Simulation summary

Task: estimate the r2SCAN result for TmZn3 in Pnma, No. 62.
Answer: density 8.74 g/cm³, energy above competing phases -10 meV/atom and states at Fermi level 0.38 per eV per atom

Q: What does r2SCAN+rVV10 give for LiLa2RuO6 in R-3, No. 148?
A: The net magnetic moment is 0.0 μB/atom.

Q: What does r2SCAN give for Gd2Ir5SnB2 in P4/mbm, No. 127?
A: The bulk modulus is 210 GPa.

Q: What does r2SCAN+U give for CuVO3 in I4/mmm, No. 139?
A: The net magnetic moment is 0.0 μB/atom.

Q: What does r2SCAN+U give for KCrBr2F2 in C2/c, No. 15 (remark: the magnetic order is undecided)?
A: The largest atomic moment is 2.47 μB, the magnetisation is 0.24 T and the lead of parallel spins over the best other order is 0.0 meV per magnetic atom.

Task: estimate the r2SCAN+rVV10 result for HgAu2S2 in C2/m.
Answer: net magnetic moment 0.0 μB/atom

Task: estimate the r2SCAN result for Cs5Au7As4 in P-3m1, No. 164.
Answer: volume 35 Å³/atom

Measurements on Ba2N (R-3m) find a band gap of 0 eV (metallic, no gap).
Task: estimate the r2SCAN+rVV10 result for Ba2N in R-3m, No. 166.
Answer: calculated band gap 0.0 eV

Q: What does r2SCAN give for Zr6Fe13Sb in I4/mcm, No. 140?
A: The volume is 16 Å³/atom.

Task: estimate the r2SCAN result for Ti4NiCu in P4/mmm, No. 123.
Answer: density 5.85 g/cm³, energy above competing phases 1 meV/atom, cohesive energy 4.74 eV/atom and states at Fermi level 0.63 per eV per atom

Q: What does r2SCAN+rVV10 give for Pb2InBr3Cl2 in I4cm, No. 108?
A: The formation energy is -1.1 eV/atom.

Q: What does r2SCAN give for LaMo6Se8 in R-3?
A: The density is 7.00 g/cm³, the energy above competing phases is -16 meV/atom, the cohesive energy is 4.76 eV/atom and the states at Fermi level is 0.51 per eV per atom.

In the lab, CaSO4 (CaSO4 II (anhydrite), Cmcm) shows a density of 2.96 g/cm³. In the lab, CaSO4 (Cmcm) shows a cohesive energy of 2887.8 kJ/mol (298 K, standard enthalpy of atomisation).
Task: estimate the PBE result for CaSO4 in P4/nbm, No. 125.
Answer: density 3.12 g/cm³, energy above competing phases 127 meV/atom and cohesive energy 4.97 eV/atom

Experiment gives Cd3P2 (P42/nmc) a formation enthalpy of -0.238 eV/atom (298 K).
Q: What does r2SCAN give for Cd3P2 in P-3m1, No. 164 (nonmagnetic calculation)?
A: The formation energy is -0.1 eV/atom.

Q: What does PBE give for CrCoPt2 in P4/mmm, No. 123?
A: The density is 15.04 g/cm³, the energy above competing phases is 33 meV/atom, the cohesive energy is 5.25 eV/atom and the states at Fermi level is 1.05 per eV per atom.

Q: What does r2SCAN+U give for KFe2O3 in Cm, No. 8?
A: The formation energy is -1.6 eV/atom.

Task: estimate the r2SCAN result for PbHfO4 in P21212, No. 18.
Answer: bulk modulus 139 GPa

Task: estimate the r2SCAN result for VBeB4 in Pmma, No. 51.
Answer: volume 8 Å³/atom

Task: estimate the r2SCAN result for Lu3UN4 in I4/mmm, No. 139.
Answer: bulk modulus 180 GPa

Task: estimate the r2SCAN result for Mg2Hg2SF6 in Fd-3m, No. 227.
Answer: formation energy -2.6 eV/atom

Q: What does r2SCAN+U give for NiMnRh2O6 in R3, No. 146?
A: The formation energy is -1.3 eV/atom.

Task: estimate the r2SCAN result for KMn2CuAs2 in I4/mmm, No. 139.
Answer: density 4.36 g/cm³ and cohesive energy 3.26 eV/atom

Q: What does r2SCAN give for Cs4Na12Ba in P-6m2?
A: The density is 1.68 g/cm³, the cohesive energy is 1.01 eV/atom and the states at Fermi level is 0.711 per eV per atom.

Task: estimate the r2SCAN result for KPd2InTe4 in I-42m, No. 121.
Answer: volume 31 Å³/atom